DFT results

## SrPbTi2O6 in I4mm, -0.75% uniaxial strain along [100]
PBE results
lattice constant c: 9.020 Å
density: 6.031 g/cm³
mean distance to the nearest neighbour: 2.003 Å
shortest distance from O to its first shell of neighbours: 1.767 Å
longest distance from O to its first shell of neighbours: 1.975 Å
mean transverse strain: 1.411 %

## NaSrNbBiO$_{6}$ in F$\bar{4}$3m, on the lattice of NaBaNbBiO6
LDA results
density of states within about 0.2 eV of the Fermi level: 0.180 states/eV per atom

## MnCoNi in P3m1, +3% biaxial strain in the (0001) plane
PBEsol results
magnetic moment: 0.44 μB/atom

## La$_{3}$RuAl$_{2}$O$_{9}$ in P4/mmm
PBEsol results
density: 7.077 g/cm³
mean distance to the nearest neighbour: 2.051 Å
lattice constant a: 3.831 Å
lattice constant c: 11.44 Å
mean distance from the Ru site to its 6 nearest neighbours: 1.947 Å

## ordered CdSe$_{0.5}$Te$_{0.5}$ in P$\bar{4}$m2
rSCAN results
volume: 31.8 Å³/atom

## Cd$_{2}$HgSSe$_{2}$ in I$\bar{4}$m2
PBE results
volume: 28.7 Å³/atom

## Ba2ZrTiO6 in Fm-3m, +1% uniaxial strain along [001]
PW91 results
remark: doubtful: it includes the strain energy of another functional's geometry
energy relative to the unstrained cell: -1.385 meV/atom

## α-LiAlO2 in R-3m
PBE+D3 results
remark: doubtful: it includes the strain energy of another functional's geometry
formation energy: -2.87 eV/atom
measured: LiAlO2 (P41212): formation enthalpy -1190 kJ/mol (298 K, Kubaschewski's thermochemical tables)

## wurtzite SnC
PBE results
remark: without LO-TO splitting
highest zone-center phonon: 614 cm-1

## TiCo$_{6}$Ge$_{6}$ in P6/mmm, -2.4% biaxial strain in the (11-20) plane
CHGNet 0.3.0 (machine-learned potential) results
volume: 12.8 Å³/atom

## ordered Hf$_{0.25}$Ti$_{0.75}$Si in Pm, +3% biaxial strain in the (001) plane
PET-MAD-S 1.6 (machine-learned potential) results
energy relative to the unstrained cell: 22.58 meV/atom
mean in-plane stress, positive in tension: 7.558 GPa

## CrTaTe4 in P2/m, spins ferromagnetic
LDA results
magnetic moment: 0.00 μB/atom